First-principles data

compound & symmetry & system & functional & remark & result & expt. \\
\hline
trigonal Ca2MgO3 & P-3m1 & - & r2SCAN & - & calculated min. direct gap 5.176 eV & - \\
tetragonal Ga2Al3As3Sb2 & I-4m2 & - & LDA & - & calculated min. direct gap 0.721 eV & - \\
tetragonal ZrOTe & P4/nmm & nanosheet, 2 layers & PBEsol & - & calculated min. direct gap 0.761 eV & - \\
tetragonal Sr2GaNbO6 & I4/m & (100)-oriented surface, 8.3 Å film & PBEsol & - & calculated min. direct gap 2.942 eV & bulk Sr2GaNbO6 (I4/m): band gap = 3.8 eV (powder, diffuse reflectance) \\
orthorhombic lead(II) oxide & P212121 & - & HSE06 & - & calculated min. direct gap 3.185 eV & PbO (P4/nmm): smallest direct gap = 2.84 eV (300 K, optical absorption) \\
orthorhombic MgCdS2 & Pna21 & (010)-oriented surface, 8.1 Å film & HSE06 & - & calculated min. direct gap 3.645 eV & - \\
tetragonal Sr2AlBiO6 & I4/m & (100)-oriented surface, 11.1 Å film & PBEsol & doubtful: the gap is so narrow that the bands may be crossed or inverted & calculated min. direct gap 0.174 eV & - \\
Rb2CdO2 & Pbcn & (001) surface, 9.4 Å film & HSE06 & - & calculated min. direct gap 2.436 eV & - \\
cubic YGaF6 & Fm-3m & (001)-oriented surface, 8.1 Å film & HSE06 & - & calculated min. direct gap 7.520 eV & - \\
monoclinic magnesium tungstate & C2/c & nanosheet, 1 layer & r2SCAN+rVV10 & - & calculated min. direct gap 4.564 eV & bulk MgWO4 (wolframite, monoclinic, P2/c): band gap = 4.06 eV \\
orthorhombic cesium bromodiiodide & Pnma & (001)-oriented surface, 4.8 Å film & HSEsol & - & calculated min. direct gap 3.190 eV & - \\
Sr2OsH6 & Fm-3m & - & OFR2 & - & calculated min. direct gap 2.628 eV & - \\
monoclinic antimony selenide & P21/m & (010)-oriented surface, 8.0 Å film & HSE06 & - & calculated min. direct gap 1.958 eV & bulk Sb2Se3 (orthorhombic, Pnma): smallest direct gap = 1.17 eV (298 K) \\
monoclinic lead sesquioxide & P21/c & (001)-oriented surface, 7.2 Å film & PBEsol & - & calculated min. direct gap 1.062 eV & - \\
monoclinic Bi3AsS3 & P21/m & (010)-oriented surface, 8.2 Å film & r2SCAN & - & calculated min. direct gap 0.844 eV & - \\
tetragonal BZrN2Cl & I-4m2 & (100)-oriented surface, 7.8 Å film & r2SCAN & - & calculated min. direct gap 2.795 eV & - \\
monoclinic Li2Ba2ThS5 & C2/m & - & HSE06 & - & calculated min. direct gap 3.046 eV & - \\
scheelite-type lutetium phosphate & - & (001)-oriented surface, 8.2 Å film & HSE06 & - & calculated min. direct gap 6.629 eV & bulk LuPO4 (I41/amd): band gap = 8.27 eV (approximate) \\
monoclinic Ag3Zn2F8 & C2/m & (110)-oriented surface, 11.1 Å film & BEEF-vdW & doubtful: the gap is so narrow that the bands may be crossed or inverted & calculated min. direct gap 0.035 eV & - \\
Ag2GeS3 & Cc & (010) surface, 12.1 Å film & HSEsol & - & calculated min. direct gap 1.989 eV & bulk Ag2GeS3 (Cmc21): smallest direct gap = 2.13 eV (powder, UV-vis diffuse reflectance) \\
monoclinic Pb3SSe2 & P21/m & (010)-oriented surface, 8.5 Å film & HSEsol & - & calculated min. direct gap 1.843 eV & - \\
beta-TeI & C2/m & sheet, 1 layer & HISS & - & calculated min. direct gap 2.170 eV; harmonic mean of the directional hole effective masses 0.575 mₑ & bulk TeI (α, P-1): optical gap = 1.0 eV (powder, diffuse reflectance) \\
tetragonal AgPbSeF & P4/nmm & - & PBEsol & - & calculated min. direct gap 1.512 eV & - \\
tetragonal SrPbSe2 & P4/mmm & (110)-oriented surface, 9.2 Å film & HSE06 & - & calculated min. direct gap 1.455 eV & - \\